## Nb5Si3 in I4/mcm
DFT (PBEsol) results
volume: 15.8 Å³/atom
observed: volume 16.03 Å³/atom (diffraction)

## C15 ScIr2 in Fd-3m
RPBE results
formation energy: -0.74 eV/atom
observed: formation enthalpy -198.9 kJ/mol (powder, direct synthesis calorimetry)

## CsCl-type TlBr
MS2 results
isotropic shear modulus: 10.5 GPa
isotropic Young's modulus: 27.7 GPa
isotropic Poisson's ratio: 0.315
elastic constant C11: 41.9 GPa
elastic constant C12: 16.4 GPa
elastic constant C13: 16.4 GPa
observed: shear modulus 8.8 GPa, Young's modulus 23 GPa, Poisson's ratio 0.323 (CsCl type, single crystal, 298 K, Hill average of single-crystal constants, ultrasonic pulse), C11 37.8 GPa (cubic, single crystal, 293 K), C12 14.8 GPa (single crystal, 293 K, ultrasonic)

## RhAs3 in Im-3
revTPSS results
elastic constant C33: 238 GPa
elastic constant C44: 72.6 GPa
elastic constant C66: 72.6 GPa